Computed values

Cs2Ge2Cl3Br3 (Cm), at 1 GPa
functional: PET-OMat-S (machine-learned potential)
cell volume per atom: 33.5 Å3/atom

Al5NP4 (Imm2)
functional: GGA-PBE
cell volume per atom: 18.4 Å3/atom

tantalum (Fm-3m)
functional: GGA-PBE
cell volume per atom: 18.8 Å3/atom
experiment: Ta (P-421m): volume 18.34 Å³/atom (diffraction)

GeSn2N4 (P2_1/m)
functional: PET-OMAD-S+D3(BJ) (machine-learned potential)
cell volume per atom: 14.9 Å3/atom

pyrite-type HInO2, Pa-3 starting geometry
functional: DFT-LDA
cell volume per atom: 9.2 Å3/atom
experiment: HInO2 (Pmn21): volume 9.80 Å³/atom (diffraction)

In5Ga2SbAs6 (R3m)
functional: GGA-PBEsol
cell volume per atom: 27.5 Å3/atom

Pr2TiAlO6 (R-3), -1% uniaxial strain parallel to [0001]
functional: GGA-PBE
cell volume per atom: 11.5 Å3/atom

CrPtTe4 (P-3m1)
functional: GGA-PBEsol
cell volume per atom: 24.6 Å3/atom

NiAl5 (C2/m), biaxial ε_∥ = +1.5%, (001) plane
functional: PET-OMat-S (machine-learned potential)
cell volume per atom: 15.0 Å3/atom

CuGaSTe (R3m), -2% uniaxial strain parallel to [0001]
functional: PET-MAD-S 1.6 (machine-learned potential)
cell volume per atom: 22.6 Å3/atom

SnSi5 (P3m1)
functional: r²SCAN
cell volume per atom: 22.3 Å3/atom

InGa2Al3N6 (P3m1), biaxial ε_∥ = -2.4%, (10-10) plane
functional: PET-OMat-S+D3(BJ) (machine-learned potential)
cell volume per atom: 11.2 Å3/atom

InGaO3 (I4/mcm)
functional: GGA-PBEsol
cell volume per atom: 10.8 Å3/atom
experiment: InGaO3 (P63/mmc): volume 11.42 Å³/atom (diffraction)

B2 YRh
functional: GGA-PBE
cell volume per atom: 20.2 Å3/atom
experiment: volume 19.77 Å³/atom (diffraction)

LiAuS2 (P-1), P-1 ordering, 64% unlike pairs
functional: SevenNet-l3i5 (machine-learned potential)
cell volume per atom: 21.6 Å3/atom

Ge2Y2Te5 (P-3m1)
functional: rVV10
cell volume per atom: 32.2 Å3/atom